* orthorhombic BaO7Te2Zn [Ama2, No. 40], biaxial ε∥ = -1%, (001) plane: GGA-PBEsol volume 13.9 Å^3/atom [measured: unstrained BaO7Te2Zn (Ama2): volume 14.12 Å³/atom (296 K, diffraction)]
* Sr2CaPbTe4 [P2/m], +1.5% uniaxial strain along [001]: BEEF-vdW volume 37.3 Å^3/atom
* orthorhombic scandium titanium ruthenium silicide (Sc2TiRu3Si3) [Amm2, No. 38]: AM05 volume 14.6 Å^3/atom
* orthorhombic HfVGa intermetallic [Imma, No. 74]: PET-MAD-S 1.6 (machine-learned potential) volume 16.6 Å^3/atom
* Ta3Ge5As [C2]: LDA volume 15.7 Å^3/atom
* SrCu2Te2 [I4/mmm], +2.4% uniaxial strain along [100]: BLYP volume 27.1 Å^3/atom
* L12 Ni3Ti [Pm-3m, No. 221]: TM volume 11.3 Å^3/atom [measured: Ni3Ti (P63/mmc): volume 11.67 Å³/atom (diffraction)]
* HfSn3S6Se2 [R-3m]: PET-MAD-S 1.6 (machine-learned potential) volume 24.4 Å^3/atom
* SrCa2SiCl2 [Immm]: PET-OMat-S (machine-learned potential) volume 28.6 Å^3/atom
* monoclinic Ti2Cu3 intermetallic [C2/m, No. 12]: HSE volume 13.9 Å^3/atom [measured: Ti2Cu3 (I4/mmm): volume 13.77 Å³/atom (diffraction)]
* trigonal rubidium mercury gallium fluoride (RbHgGaF6) [P312, No. 149]: N12 volume 18.3 Å^3/atom
* InAl3P4 [P-4m2], at 2 GPa: PET-OMat-S+D3(BJ) (machine-learned potential) volume 20.9 Å^3/atom
* YScO3 [R32]: r²SCAN volume 13.1 Å^3/atom
* wurtzite zinc telluride: r²SCAN volume 28.6 Å^3/atom [measured: volume 27.59 Å³/atom (diffraction)]
* tetragonal Ni4Mg2In5Sn intermetallic [P-42m, No. 111]: r²SCAN volume 19.3 Å^3/atom
* trigonal palladium silicide (Pd3Si2) [P-3m1, No. 164]: LDA volume 14.5 Å^3/atom
* hexagonal calcium indium germanide (CaInGe) [P63/mmc, No. 194]: HISS volume 24.2 Å^3/atom
* orthorhombic Ga3NSb2 [Cmc21, No. 36]: r²SCAN volume 21.3 Å^3/atom
* trigonal AsB3InN3 [P3m1, No. 156]: HSE (remark: doubtful: it relaxed to a cell whose proportions differ from the given one's by over 8%) volume 13.3 Å^3/atom
* MoFeCoPb [F-43m]: r2SCAN+rVV10 volume 14.5 Å^3/atom
* hexagonal Ti2PtPdGa2 intermetallic [P-6m2, No. 187]: SCAN volume 14.9 Å^3/atom
* orthorhombic Ba2CdBi2 intermetallic [Cmc21, No. 36]: r2SCAN+SOC volume 40.3 Å^3/atom
* tetragonal barium niobium copper arsenide (BaNbCuAs2) [I-4m2, No. 119]: GGA-PBEsol volume 21.9 Å^3/atom
* Y4RuCo [I422]: BLYP volume 24.9 Å^3/atom
* monoclinic As2O2Se2Sr2Te [C2/m, No. 12]: GGA-PBEsol volume 23.1 Å^3/atom
* tetragonal TiZrBi intermetallic [I4/mmm, No. 139]: GGA-PBEsol volume 21.5 Å^3/atom
* tetragonal Br4Cs2I2Te [I4/mmm, No. 139]: SCAN volume 40.3 Å^3/atom
* tetragonal dihafnium silicide [I4/mcm, No. 140], uniaxial strain ∥ [110]: +1%: r²SCAN volume 18.6 Å^3/atom
* rhombohedral magnesium mercury telluride (Mg3Hg2Te5) [R3m, No. 160]: LDA volume 33.4 Å^3/atom
* tetragonal calcium zirconium titanium nitride (Ca2ZrTiN4) [P4mm, No. 99]: vdW-DF-cx volume 14.5 Å^3/atom
* orthorhombic CdLi2Se2SnTe2 [Fmm2, No. 42]: HSE volume 29.4 Å^3/atom
* orthorhombic La2Pt4ZnAg3 intermetallic [C222, No. 21]: r²SCAN volume 20.5 Å^3/atom